Compound & Symmetry & System & Theory & Remark & Result & experiment \\
\hline
GaAlSb$_{2}$ & P$\bar{4}$m2, #115 & - & DFT-PBE & - & calculated direct gap E$_{g}$,dir 0.607 eV & - \\
Co$_{3}$Cu$_{3}$Cd$_{2}$N$_{2}$ & P$\bar{4}$m2, #115 & biaxially strained by +2.4% in the (001) plane & DFT-PBEsol & - & total magnetic moment per atom 0.2 μB per atom & - \\
FeCd$_{13}$ & C2/m, #12 & +3% [010] uniaxial strain & DFT-PBEsol & doubtful & total magnetic moment per atom 0.1 μB per atom & - \\
fcc Fe & - & - & DFT-PBEsol & not the ground state; doubtful & G$_{Hill}$ 188.7 GPa; aggregate Young's modulus Y (VRH) 467.7 GPa; elastic stiffness c11 453.3 GPa; elastic stiffness c12 221.9 GPa; elastic stiffness c44 261.9 GPa & Young's modulus = 120 GPa (austenite (fcc), 1185 K, dynamic technique), C11 = 154 GPa (γ (fcc), single crystal, 1428 K, adiabatic, approximate), C12 = 122 GPa (γ (fcc), single crystal, 1428 K, adiabatic, approximate), C44 = 77 GPa (fcc, 1428 K); Fe (Im-3m): shear modulus = 78 GPa (polycrystal, 300 K) \\